Calculated properties

compound & symmetry & case & experiment & method & result \\
\hline
AgBSeS & Cc & - & - & GW (G0W0@PBEsol) & calculated band gap 2.34 eV \\
MgZnO2 & R-3m & +1.8% shear strain between [0001] and [11-20] & - & DFT (PBEsol) & energy relative to the unstrained cell 0.666 meV/atom; shear stress 1.247 GPa \\
ordered TiSi$_{0.5}$Ge$_{0.5}$ & Cmmm & - & - & OFR2 & volume 15.0 Å³ per atom \\
Y$_{3}$LuB$_{4}$ & Cm & biaxially strained by -1.6% in the (001) plane & - & MS-B86bl & density of states within about 0.2 eV of the Fermi level 0.615 states/eV per atom; energy relative to the unstrained cell 6.087 meV/atom; mean in-plane stress, positive in tension -3.218 GPa \\
HfPdCuGa & F-43m & - & - & r2SCAN+rVV10 & calculated band gap 0.00 eV \\
ordered GeS$_{0.2}$Se$_{0.6}$Te$_{0.2}$ & R3m & - & - & DFT (PBEsol) & mean electron effective mass 0.13 electron masses \\
ordered In$_{0.4}$Ga$_{0.2}$Al$_{0.4}$Sb & R3m & - & - & HSE12 & calculated smallest direct gap 0.828 eV; hole mass (harmonic mean over directions) 0.151 m_e \\
CsCd2 & Imma & - & - & PET-OMat-S (machine-learned potential) & bulk modulus 11 GPa \\
ordered Cd$_{0.4}$Zn$_{0.6}$S$_{0.6}$Se$_{0.4}$ & Imm2 & +3% (010) biaxial strain, out-of-plane dimension fixed & - & r2SCAN meta-GGA & mean distance to the nearest neighbour 2.471 Å; shortest distance from S to its first shell of neighbours 2.401 Å; longest distance from S to its first shell of neighbours 2.587 Å \\
Pt6SnPb5 & R32 & -2.25% biaxial strain in the (0001) plane, other dimensions held & - & DFT (PBEsol) & density of states within about 0.4 eV of the Fermi level 0.425 states/eV per atom; energy relative to the unstrained cell 18.71 meV/atom; mean in-plane stress, positive in tension -6.606 GPa \\
Ag$_{2}$CdSiTe$_{4}$ & I-42m & - & - & PET-OMAD-S (machine-learned potential) & lowest optical phonon at the zone centre (negative if imaginary) 30.27 cm⁻¹ \\
CdIn2O4 & P-42m & - & - & HSE06 hybrid DFT & lowest optical phonon at the zone centre (negative if imaginary) 81.17 cm⁻¹ \\
ZrN & P-62m & - & ZrN (Fm-3m): volume 11.99 Å³/atom (diffraction) & SevenNet-0 (machine-learned potential) & volume 13.5 Å³ per atom \\
Zr$_{2}$NbSb & Ama2 & - & - & TM & density of states within about 0.2 eV of the Fermi level 1.311 states/eV per atom \\
BiSbSTeSe & Cm & - & - & rVV10 & shear modulus (Hill average) 20.53 GPa; Young's modulus (Hill average) 51.78 GPa; highest zone-centre vibration of the computed cell 222.4 cm⁻¹; energy of mixing from BiSbSTe2 and BiSbSSe2 in the C2/m structure 5.112 meV/atom; Poisson's ratio (Hill average) 0.261 \\
Ba2SrCa7Zn2 & I4mm & on the lattice of Ba2SrCa7Mg2 & - & BEEF-vdW & calculated band gap 0.00 eV \\